First-principles data

Compound & Symmetry & System & Functional & Remark & Highest optical phonon frequency at Γ [1/cm] & measured \\
\hline
Sn$_3$InBa$_2$ & Cm & - & PBEsol & without LO-TO splitting & 134 & - \\
AgSr$_2$ & Pnnm & at 1 GPa & r2SCAN & without LO-TO splitting & 134 & - \\
Ga$_4$InP$_5$ & R3m & +1% uniaxial strain along [0001] & PBEsol & without LO-TO splitting & 377 & - \\
ScKTe$_2$ & P$\bar{3}$m1 & - & PBEsol & without LO-TO splitting & 248 & - \\
Zn$_3$CuCa$_2$ & R$\bar{3}$m & - & PBEsol & without LO-TO splitting & 208 & - \\
In$_5$PAs$_3$Sb & Imm2 & - & GFN1-xTB (tight binding) & without LO-TO splitting & 324 & - \\
NiTi$_3$Ta$_2$ & R$\bar{3}$m & - & PBEsol & without LO-TO splitting & 387 & - \\
Ca$_2$NaKF$_2$Br$_4$ & Amm2 & - & SevenNet-0 (machine-learned potential) & without LO-TO splitting & 397 & - \\
TaCrC & P3m1 & +1.5% biaxial strain in the (11-20) plane & PET-OMat-S (machine-learned potential) & without LO-TO splitting & 639 & - \\
Ga$_5$NAs$_4$ & R3m & - & r2SCAN & without LO-TO splitting & 584 & - \\
Hg$_4$Mg$_2$Se$_3$S$_3$ & P1 & - & PBEsol & without LO-TO splitting & 347 & - \\
Ag$_4$AuRh & Pmmm & - & PBEsol & without LO-TO splitting & 192 & - \\
InSiTe$_3$ & P$\bar{3}$1m & -2.4% uniaxial strain along [1-100] & LDA & without LO-TO splitting & 490 & - \\
zinc-blende InP & - & - & PET-OMAD-S (machine-learned potential) & without LO-TO splitting & 295 & highest zone-centre phonon 304 cm⁻¹ (at room temperature, by Raman scattering, on a single crystal) \\
Cu2CdGeS4 & I-42m & - & PBEsol & without LO-TO splitting & 368 & Cu2CdGeS4 (Pmn21): highest zone-centre phonon 388 cm⁻¹ (powder, 295 K, micro-Raman) \\
Al$_4$InCu$_5$ & P4/mmm & - & MACE-MPA-0 (machine-learned potential) & doubtful: it relaxed to a cell whose proportions differ from the given one's by over 8%; without LO-TO splitting & 327 & - \\
B2 AlRu & Pm$\bar{3}$m & -1.5% biaxial strain in the (110) plane & PBEsol & without LO-TO splitting & 353 & - \\
NiAs-type TiS & - & +4.5% shear strain between [11-20] and [1-100] & LDA & without LO-TO splitting & 371 & - \\
In$_3$ScTe$_6$ & R3 & - & PBEsol & without LO-TO splitting & 206 & - \\
PdPtSi$_4$ & P4/mmm & - & HSE06 & without LO-TO splitting & 415 & - \\
ZnHgTe2 & P3m1 & -3% biaxial strain in the (11-20) plane & SevenNet-l3i5 (machine-learned potential) & without LO-TO splitting & 174 & - \\
TiSi$_3$O$_8$ & P2/m & - & PBEsol & without LO-TO splitting & 926 & - \\
zinc-blende BeSe & F$\bar{4}$3m & +1.5% shear strain between [001] and [110] & PBEsol & without LO-TO splitting & 515 & BeSe (F-43m): highest zone-centre phonon 501 cm⁻¹ (film, Raman scattering) \\
chalcopyrite GaAgSe$_2$ & I$\bar{4}$2d & - & r2SCAN & without LO-TO splitting & 240 & highest zone-centre phonon 254.8 cm⁻¹ (Raman scattering) \\